Simulation summary

According to HSE06, KSbS2 in #15 has a calculated direct band gap of 2.330 eV. Measurements on KSbS2 (C2/c) find a band gap of 1.67 eV (polycrystal, 300 K, database entry flagged as not calculated).